Calculated properties

MnP-type NiSi (Pnma), +1.5% uniaxial strain along [010] | rev-vdW-DF2 | V/N 12 Å³ per atom; vs experiment: unstrained NiSi (Pnma): volume = 12.15 Å³/atom (diffraction)
hafnium niobium vanadium sulfide Hf2NbV5S12 (P1), +1.2% biaxial strain in the (001) plane | MACE-MPA-0 (machine-learned potential) | V/N 20 Å³ per atom
calcium magnesium tin oxide CaMgSn2O6 (Imm2) | DFT-PBEsol | Debye temperature (elastic) 519.6 K
PbZrO3 (R3c) | PET-OMAD-S (machine-learned potential) | arithmetic mean of the Voigt and Reuss shear moduli 53.64 GPa | VRH-averaged elastic modulus E 138.6 GPa | C11 208.1 GPa | C12 99.40 GPa | C13 61.14 GPa | C33 158.3 GPa
nickel rhodium fluoride NiRhF6 (R-3), -1.2% biaxial strain in the (0001) plane | DFT-HSE06 | calculated energy band gap 2.0 eV
ordered MgSe0.8Te0.2 (R3m) | DFT (LDA) | heat of formation -1.1 eV/atom
intermetallic CrCu8 (I4/mmm) | HSEsol | density of electronic states g(E) within roughly 0.2 eV on either side of the Fermi level 0.224 states/eV per atom | spin polarisation near the Fermi level -17.83 % | maximum local spin moment 3.818 Bohr magnetons
cobalt palladium platinum nitride CoPdPt2N (P4/mmm), on the lattice of CoPdNi2N | DFT-HSE06 | magnetic moment 0.5 Bohr magnetons per atom
ordered Sn0.875Ge0.125 (I-42m) | DFT-r2SCAN | density of electronic states g(E) within roughly 0.4 eV on either side of the Fermi level 0.464 states/eV per atom | ω_max(Γ) of the simulation cell 153.5 cm⁻¹ | enthalpy of mixing ΔH_mix with respect to pure I41/amd tin and I41/amd germanium 12.35 meV per atom
gallium orthoniobate (I-4), +2% uniaxial strain along [110] | G0W0+BSE | Eb (lowest direct exciton) 2.543 eV | energy of the first bright exciton 5.255 eV | refractive index at λ = 589 nm from the Bethe–Salpeter equation 1.635
Hf3VCN3 (Pmmm) | DFT-PBEsol (remark: doubtful) | magnetic moment 0.2 Bohr magnetons per atom
intermetallic Ta5Pd2 (I4/mmm), +0.8% biaxial strain in the (001) plane | OFR2 | density of electronic states g(E) within roughly 0.2 eV on either side of the Fermi level 0.845 states/eV per atom | energy relative to the unstrained structure 1.884 meV per atom | average in-plane normal stress (+ tensile, − compressive) 2.177 GPa